Simulation summary

Hg2GeTe4 (space group I-4) | r2SCAN+rVV10 | K_0 33 GPa
Ca2CuNiN2 (space group P4_2/mnm) | r²SCAN | K_0 108 GPa
CaMg(PO4)F (space group C2/c) | r²SCAN | K_0 103 GPa
trigonal Mg3Bi2 | r2SCAN+rVV10 | K_0 42 GPa; vs experiment: bulk modulus = 37 GPa (trigonal CaAl2Si2-type, 300 K, equation of state fit to powder XRD)
Al2VO4 (space group Pmmn) | r2SCAN+U | K_0 215 GPa
B4O3N2 (space group Fdd2) | r²SCAN | K_0 75 GPa
MgTe (space group F-43m) | r2SCAN+rVV10 | K_0 39 GPa
Mn3Co6Ge2P (space group Cmcm) | r²SCAN | K_0 192 GPa
CrRh2Pt (space group P4/mmm) | r²SCAN | K_0 233 GPa
Cr2NiIr3 (space group P-62m) | r²SCAN | K_0 254 GPa
KSr7Ta2V6O24 (space group R-3m) | PBEsol | K_0 190 GPa
TiFeZn (space group P3m1) | r²SCAN | K_0 127 GPa